LDA run on black P (remark: without LO-TO splitting) finished: highest phonon wavenumber at q = 0 (without LO–TO splitting) = 456 1/cm [measured: highest zone-centre phonon 467 cm⁻¹ (orthorhombic A17 black phosphorus, Raman)]
PBEsol run on Mg4STe3 [Cm], -2% biaxial strain in the (001) plane finished: mean atomic volume = 29.8 Å³ per atom